MoSi [P213]; DFT (LDA); calculated band gap 0.0 eV
Pt2GeSi [P21/m]; DFT-r2SCAN; calculated band gap 0.0 eV
(110) B3 aluminium phosphide surface, t_film = 17.4 Å; PBE+D3(BJ); calculated band gap 1.1 eV; vs measured: bulk AlP (F-43m): band gap 2.45 eV (300 K, indirect absorption edge)
(001) S-MgCuAl2 surface, t_film = 10.6 Å; BLYP; calculated band gap 0.0 eV
stannic oxide (SnO2), (110)-oriented film, t ≈ 7 Å, outermost Sn atoms replaced with Zr; HSEsol; calculated band gap 3.3 eV
ordered Zn0.5Cd0.5In2Se4 [C2, #5]; HSE06@PBE; calculated band gap 1.6 eV
(100) ordered AlP0.6As0.4 surface [Imm2, #44], t_film = 7.9 Å; DFT-PBEsol; calculated band gap 1.2 eV
(001) TaNb2CN2 surface [Immm, #71], t_film = 4.7 Å; rev-vdW-DF2; calculated band gap 0.0 eV
KSbS2 [C2/c], (001) surface, 11.9 Å film; DFT-PBE; calculated band gap 1.5 eV; vs measured: bulk KSbS2 (C2/c): band gap 1.67 eV (polycrystal, 300 K, database entry flagged as not calculated)
BN [P-6m2], sheet, 2 layers; DFT (LDA); calculated band gap 4.4 eV; vs measured: BN (P-6m2): optical gap 5.83 eV (film, 1 layer, UV-vis absorption)
(001) B1 rubidium chloride surface, t_film = 16.3 Å; HSE06@PBE; calculated band gap 6.1 eV; vs measured: bulk RbCl (NaCl type, Fm-3m): band gap 8.2 eV
Li2Bi2Se3S [Imm2], (100) surface, 14.0 Å film; DFT-PBE; calculated band gap 0.8 eV
bcc Fe [Im-3m], (111) surface, 6.6 Å film; DFT-PBE; calculated band gap 0.0 eV; vs measured: bulk Fe (Im-3m): band gap 0 eV (a metal, no gap)
Pt2SSeTe2 [P3m1], sheet, 3 layers; DFT (LDA); calculated band gap 0.0 eV
ordered Cd0.5Zn0.5O [Pmn2_1, #31]; DFT-PBEsol (remark: doubtful: the gap is so narrow that the bands may be crossed or inverted); calculated band gap 0.1 eV
ordered AlSb0.5P0.5 [P-4m2, #115]; PBE0@PBE; calculated band gap 1.8 eV